We ran MS-PBEl on Bi<sub>2</sub>InTe<sub>3</sub>SeCl [Cm] and found that its computed energy gap is 0.7 eV.
We ran WC on Ta2SiP3 [P-4m2] (on the lattice of Hf2SiP3) and found that its computed energy gap is 0.0 eV.
When BaSe3 [Cmcm] is calculated with HLE16, the computed energy gap is 1.1 eV. In the lab, BaSe3 (P-421m) shows a band gap of 1.6 eV (powder, optical absorption edge).
When HfZrO<sub>4</sub> [P2<sub>1</sub>/m] is calculated with DFT-HSE06, the computed energy gap is 6.1 eV.
We ran evGW@r2SCAN on In<sub>5</sub>GaN<sub>6</sub> [P31m] and found that its computed energy gap is 0.4 eV.
We ran vdW-DF-C09 on SrTi<sub>2</sub>Pt<sub>2</sub> [I4/mmm] and found that its computed energy gap is 0.0 eV.
We ran HISS on Ir<sub>5</sub>Co [P4/mmm] and found that its computed energy gap is 0.0 eV.
We ran HSE12 on SrS<sub>2</sub> [C2/c] and found that its computed energy gap is 2.9 eV. In experiments on SrS2 (C2/c), the band gap is 2.47 eV (nanostructure, diffuse reflectance).